DFT results

formula & symmetry & experiment & functional & remark & computed band gap [eV] \\
\hline
CsAuF3 & I4/mmm & - & DD-r2SCANH with spin-orbit coupling & - & 1.67 \\
LuY3C4Cl4 & Cm & - & r2SCAN+rVV10 & - & 0.00 \\
YHS & P-6m2 & - & HSE06 & - & 2.50 \\
Sr4As2BrCl & P2/m & - & r2SCAN+rVV10 & - & 1.60 \\
BeInGaSe4 & I-4 & - & HSE06 & - & 2.47 \\
LaTiNbO6 & Pna2_1 & - & DD-r2SCANH with spin-orbit coupling & - & 4.94 \\
Dy3CuGeS7 & P63 & - & HSE06 & 4f levels left out & 2.85 \\
Al4Si4C7 & R-3m & - & HSE06 & - & 1.63 \\
SrCaZr2O6 & Pmn2_1 & - & GW (G0W0 from r2SCAN) & - & 6.13 \\
yttrium metaborate (YB3O6) & C2 & - & HSE06 & - & 6.75 \\
K2SnBi2 & Ibam & - & HSE06 & - & 0.69 \\
alpha-tellurium dioxide & - & band gap = 3.69 eV (powder, 295 K, diffuse reflectance) & DD-r2SCANH with spin-orbit coupling & - & 4.68 \\
KHgBi & P6_3/mmc & - & HSE06 & - & 0.00 \\
NaGe2N3 & Cmc2_1 & - & r²SCAN & - & 3.07 \\
scandium chloride (ScCl3) & P6_3/mmc & - & HSE06+D3 & - & 4.03 \\
zinc oxide (ZnO) & - & band gap = 3.16 eV (powder, diffuse reflectance) & HSE06 & - & 2.51 \\
RbTaB6O12 & P213 & - & HSE06 & - & 6.44 \\
bismuth bromide (BiBr3) & Cmcm & - & HSE06 & - & 2.91 \\
Ba2CaLaSb3 & Cc & - & r2SCAN+rVV10 & - & 0.78 \\
LiSr2ReO6 & R-3 & - & HSE06 & - & 3.30 \\
Ag9Au7S8 & R-3m & - & r²SCAN & - & 1.21 \\
potassium dichloroiodate (KICl2) & R-3m & - & HSE06 & - & 3.14 \\
Rb2PbCr2O8 & R-3m & - & DD-r2SCANH with spin-orbit coupling & - & 4.56 \\
KZnAs & P-6m2 & - & r²SCAN & - & 0.72 \\
silver selenite (Ag2SeO3) & Cm & Ag2SeO3 (P21/c): band gap = 3.72 eV (powder, diffuse reflectance) & rev-vdW-DF2 & - & 1.80 \\
Ca3(BO3)As & R-3c & - & r²SCAN & - & 2.13 \\
half-Heusler FeZrTe & - & - & HSE06 & - & 1.78 \\
nitryl chloride (NO2Cl) & P2_1 & - & HSE06 & - & 4.66 \\
Mg3Sb2 & P-3m1 & band gap = 0.82 eV (hexagonal) & evGW0 & - & 0.78 \\
ScCr3Se4S2 & C2/m & - & r2SCAN+rVV10 & - & 0.36 \\
SbOBr & Pnma & - & HSE06 & - & 3.50 \\
InAlTe3 & R3m & - & GW (G0W0 from r2SCAN) & - & 1.19 \\